MoTi (Pm-3m) was studied in TM, where its atomic volume equals 15.6 A^3/atom.
TaNbRu3Co3 (P4mm) was studied in HSE, where its density of states N(E) averaged over approximately E_F ± 0.2 eV equals 0.587 states/eV per atom.
Ba2BiO6 (Fm-3m) was studied in MACE-MPA-0 (machine-learned potential), where its lowest zone-center optical phonon frequency (negative if imaginary) equals -131.5 cm-1.
Within HSE, ZrIr2Cu (P4/mmm) is found to have an atomic volume of 14.9 A^3/atom.
Within GGA-PBEsol, LaAgTe (P4/nmm) (-1.5% uniaxial strain along [100]) is found to have a lowest zone-center optical phonon frequency (negative if imaginary) of 34.61 cm-1.
Within mTASK, tetragonal SrHfO3 (biaxially strained by +1.5% in the (100) plane) is found to have a calculated lowest direct bandgap of 5.597 eV. As measured, SrHfO3 (Pnma) has a band gap of 6.1 eV (film, spectroscopic ellipsometry).
AlP (P42/mnm) (biaxially strained by -1.5% in the (100) plane) was studied in SG4, where its strain energy E_s equals 2.155 meV/atom and its mean in-plane stress σ_∥ (positive = tensile) equals -1.069 GPa.
Within mBEEF, BaAuSi3 (I4mm) is found to have an atomic volume of 20.2 A^3/atom.
InGa4P5 (R3m) (-1% strain applied along the [0001] axis) was studied in HISS, where its calculated lowest direct bandgap equals 2.297 eV.
SrCa3S4 (P4/mmm) was studied in HSE, where its E_f equals -2.31 eV/atom.
Within GGA-PBEsol, Nb2VC3 (P-3m1) is found to have an atomic volume of 10.3 A^3/atom.
Lu4SnC2Bi (P-6m2) was studied in GGA-PBEsol, where its B_0 equals 92 GPa.
Within WC, Mn4Pd4Ge (I4/mmm) (fixed Ag4Pd4Ge cell) is found to have a magnetic moment of 1.85 μB/atom.
RbLi2ScP2 (P-3m1) was studied in SG4, where its E_f equals -0.78 eV/atom.
Sn2S2SeTe (P3m1) (-1% strain applied along the [1-100] axis) was studied in r2SCAN+D3(BJ), where its lowest zone-center optical phonon frequency (negative if imaginary) equals 22.55 cm-1.
Within rev-vdW-DF2, Pt7Zn (Fm-3m) (remark: doubtful) is found to have a density of states N(E) averaged over approximately E_F ± 0.2 eV of 1.070 states/eV per atom.
Pb5SSe2Te2 (I4mm) was studied in r2SCAN+SOC, where its hole eff. mass (directional harmonic avg.) equals 0.174 m_0.
TlGa4AlP6 (P3m1) was studied in HSE, where its atomic volume equals 21.5 A^3/atom.
Within DFT-LDA, Cs2K2AuCl3 (P4/mmm) is found to have an atomic volume of 34.9 A^3/atom.
Pb3Ta2O8 (R-3m) was studied in HSE, where its calculated E_g equals 4.15 eV.
Within DFT-LDA, K2TeI4 (I4/mmm) is found to have a lowest zone-center optical phonon frequency (negative if imaginary) of 34.91 cm-1, a one-third of the trace of the high-frequency dielectric tensor of 5.168 and a directionally averaged long-wavelength refractive index of 2.273.
YNbO4 (Cmc21) was studied in GGA-PBEsol (remark: doubtful), where its hole eff. mass (directional harmonic avg.) equals 2.128 m_0.
Within HISS, WMoIrCo (Pmmm) (+2.4% biaxial strain in the (001) plane, other dimensions held) is found to have a density of states N(E) averaged over approximately E_F ± 0.2 eV of 0.354 states/eV per atom, a mean carrier speed at the Fermi energy of 8.093 10⁵ m/s, a strain energy E_s of 37.02 meV/atom and a mean in-plane stress σ_∥ (positive = tensile) of 17.32 GPa.
Within rev-vdW-DF2, TiSe2 (Pbcn) (biaxially strained by -1.6% in the (001) plane) (remark: doubtful) is found to have a density of states N(E) averaged over approximately E_F ± 0.4 eV of 0.429 states/eV per atom.
InGa2AlP4 (P-4m2) (biaxially strained by +1% in the (001) plane) was studied in revM06, where its calculated E_g equals 3.29 eV.
Li6S2Se (I4/mmm) (+1.5% biaxial strain in the (001) plane) was studied in optB88-vdW, where its strain energy E_s equals 1.777 meV/atom and its mean in-plane stress σ_∥ (positive = tensile) equals 1.282 GPa.
Within r²SCAN, Ag2GeTe2S (Cmc21) (remark: without LO-TO splitting) is found to have an ω_max(Γ) of 314 cm-1.
Within LAK, SrAl2C2 (P-3m1) ((0001) in-plane biaxial strain of +1%, no out-of-plane cell relaxation) is found to have a strain energy E_s of 2.649 meV/atom and a mean in-plane stress σ_∥ (positive = tensile) of 3.046 GPa.
Within GGA-PBEsol, PtPbSe (Pca21) is found to have a density of states N(E) averaged over approximately E_F ± 0.4 eV of 0.216 states/eV per atom, a G_H of 45.24 GPa, an aggregate Young's modulus Y (VRH) of 119.1 GPa, a Hill-averaged Poisson ratio of 0.317, a polycrystalline P-wave velocity of 3.704 km/s and an aggregate shear-wave velocity V_S of 1.919 km/s.
Within DFT-LDA, CuS (F-43m) is found to have a density of states N(E) averaged over approximately E_F ± 0.4 eV of 0.735 states/eV per atom and a frequency of the highest optical mode at Γ in the computed cell of 330.8 cm-1.
CdTlAs3O6 (R3) was studied in GGA-PBEsol, where its G_H equals 10.59 GPa, its aggregate Young's modulus Y (VRH) equals 27.84 GPa, its elastic constant C11 equals 36.72 GPa, its elastic constant C12 equals 19.91 GPa and its elastic constant C13 equals 17.40 GPa.
Within DFT-LDA, VBrCl (P3m1) (remark: not the ground state) is found to have a CBM effective mass of 1.00 m_0.